Calculated properties

- TeBr2 (tellurium(II) bromide) (P42/mnm): LDA mean atomic volume 37.2 Å³/atom
- c-boron nitride, at 3 GPa: GGA-PBEsol (remark: without LO-TO splitting) highest-frequency Γ mode without LO–TO splitting 1057 cm⁻¹; vs lab value: BN (zinc blende, F-43m) at ambient pressure: highest zone-centre phonon 1055 cm⁻¹ (UV Raman)
- CuAu-I ordered GaInAs2 (P-4m2), +1% biaxial strain in the (001) plane, other dimensions held: PET-OMat-S (machine-learned potential) (remark: without LO-TO splitting) highest-frequency Γ mode without LO–TO splitting 223 cm⁻¹
- strontium ruthenium niobium oxide (Sr2RuNbO6) (I4/m), -1.5% biaxial strain in the (001) plane, other dimensions held: rSCAN theoretical energy gap 0.00 eV
- C11Si (Cm): GGA-PBE formation energy per atom 0.30 eV per atom
- HfGeO4 (hafnium germanate) (I-4m2): MACE-MPA-0 (machine-learned potential) mean atomic volume 12.6 Å³/atom; vs lab value: HfGeO4 (I41/a): volume 10.34 Å³/atom (diffraction)
- Zr2NbCN2 (Cm), Cm order with 56% unlike pairs: LDA (remark: doubtful: it includes the strain energy of another functional's geometry) configurational energy (Pm ordering taken as zero) -5.899 meV per atom
- BaPbZrSnO6 (P4mm): SevenNet-0 (machine-learned potential) mean atomic volume 14.8 Å³/atom
- potassium tantalum niobium oxide (K2TaNbO6) (Pm), -2.25% biaxial strain in the (001) plane, other dimensions held: HSE06@PBE theoretical minimum direct band gap 4.426 eV
- hafnium zirconium selenide (HfZrSe4), two-dimensional crystal, -3% uniaxial strain along a shortest lattice vector: GGA-PBEsol EA 5.22 eV
- 2H-SiC (P63mc), started as wurtzite: LDA (remark: doubtful: it includes the strain energy of another functional's geometry) formation energy per atom -0.29 eV per atom; vs lab value: SiC (β, cubic, F-43m): formation enthalpy -65.3 kJ/mol (298 K)
- Ni-Zn compound NiZn3 (Pm-3m), on the lattice of NiPt3: PET-OMat-S (machine-learned potential) polycrystalline shear modulus in the Voigt-Reuss-Hill approximation 22.86 GPa, E_Hill 61.85 GPa, elastic stiffness coefficient c11 82.26 GPa, elastic stiffness coefficient c12 63.72 GPa, elastic stiffness coefficient c44 41.15 GPa, Poisson's ratio νH in the Hill approximation 0.352